double perovskite Ba₂YMoO₆, (110) surface, 8.8 Å slab; DFT (LDA) (remark: doubtful: it includes the strain energy of another functional's geometry); surface energy: 1.52 J m⁻²
Au5Cu2 (C2/c), (001) surface, 7.3 Å film; DFT (PBEsol); theoretical band gap Eg: 0.00 eV
Nb₂MoO₈ (P1, #1), Zr_Nb center (site 2 of 2), site fraction 1/6; hybrid DFT (HSE06) (remark: doubtful: it includes the strain energy of another functional's geometry); substitutional energy: 1.20 eV
Au₈Zn₂Sn (C2/m, #12), (100) surface, 21.2 Å slab; vdW-DF-cx (remark: doubtful: it includes the strain energy of another functional's geometry); surface energy: 1.73 J m⁻²
GeS (P3m1, #156), isolated sheet, 2-layer stack; DFT (LDA) (remark: doubtful); CBM depth below vacuum: 5.09 eV [experiment: GeS (Pnma): electron affinity = 4.11 eV (photoemission ionisation energy minus band gap)]
Fe₃Ge (Cmcm, #63); MS-B86bl; theoretical band gap Eg: 0.00 eV
TaNi₆Cu₅ (P2/m, #10); DFT (PBEsol); compression modulus: 206 GPa
Mg2Cd4Se5Te (Cm); PET-OMAD-S (machine-learned potential); Voigt–Reuss–Hill shear modulus: 13.27 GPa; VRH Young's modulus: 36.39 GPa; Voigt-Reuss-Hill Poisson ratio ν_VRH: 0.371; polycrystalline longitudinal elastic wave velocity vl: 3.615 km/s; isotropic aggregate VS: 1.637 km/s; elastic Debye temperature θD: 179.9 K
ZrTi₅NbBi (Amm2, #38); PET-OMat-S (machine-learned potential); atomic volume: 19.0 Å³/atom
δ-AuSn, Cr_Au center, site fraction 1/16; optB88-vdW (remark: doubtful: it includes the strain energy of another functional's geometry); substitutional energy: 1.06 eV
Cr2Hf2WC5 (R-3m), Mo substituting for W, 1 in 4; DFT (r2SCAN); lattice parameter along the a axis: 3.147 angstrom; lattice constant c: 37.33 angstrom; average distance from the dopant site to its 6 nearest neighbors: 2.189 angstrom; relative change in volume per atom: -0.026 %
1T-VS₂, Ag_V center, site fraction 1/9; PBEsol+SOC; density of states within about 0.4 eV of the Fermi energy: 0.697 states/eV per atom; net magnetic moment of the simulation cell (spin only): 4.137 μ_B; maximum atom-resolved spin moment: 0.687 μ_B; maximum absolute local orbital moment: 0.006 μ_B
Y₂ScRh₃ (P4/mmm, #123), Cd_Sc center, site fraction 1/4; DFT (r2SCAN); density of states within about 0.4 eV of the Fermi energy: 0.406 states/eV per atom
Zn₄HfSnO₈ (P2/m, #10), V_O⁰ center (next to 2 Hf and 2 Zn), 28-atom host supercell; sX-LDA; theoretical largest gap near EF: 2.123 eV; theoretical E_gap (HOMO-LUMO): 2.123 eV
Nb₂Ru₂Au (P4/mbm, #127), Cu_Au center, site fraction 1/6; hybrid DFT (HSE06); substitutional energy: 0.75 eV
Mn₄AlC₂As (P-6m2, #187), Si_C center, site fraction 1/8; DFT (r2SCAN); density of states within about 0.4 eV of the Fermi energy: 0.431 states/eV per atom; spin polarization near EF: -19.99 %; net magnetic moment of the simulation cell (spin only): 32.29 μ_B; maximum atom-resolved spin moment: 2.473 μ_B
MgZrGa6 (P4/mmm), neutral Mg-on-Ga antisite (site 1 of 2), 32-atom cell, from the pure elements; DFT (r2SCAN); E_form: -0.03 eV
Ni₃Cu₃Al₂ (P3m1, #156); DFT (r2SCAN); lattice parameter along the a axis: 2.614 angstrom; lattice constant c: 16.07 angstrom
Cs₂Cu₂CrTe₄ (C2/m, #12); HSE12s; magnetization M: 0.30 Bohr magnetons per atom
CuFeCoGe₂ (Pmma, #51); vdW-DF2; theoretical band gap Eg: 0.00 eV
RaGa₂Br₆, isolated sheet; DFT (r2SCAN); ionization energy: 7.10 eV
Zr₄TiNbN₆ (P3m1, #156), Zr_Nb⁰ center, 48-atom supercell, referenced to the pure elements; hybrid DFT (HSE06) (remark: doubtful: it includes the strain energy of another functional's geometry); E_form: -1.84 eV
HCuOF (P2₁/c, #14), V_O⁰ center, 32-atom host supercell; TM; net magnetic moment of the simulation cell (spin only): 0.001 μ_B; maximum atom-resolved spin moment: 0.667 μ_B
Cu₂Cr₃SbSe₈ (R-3m, #166), V_Se⁰ center (next to 3 Cr and 1 Cu), 28-atom supercell, referenced to the pure elements; DFT (r2SCAN); E_form: 2.41 eV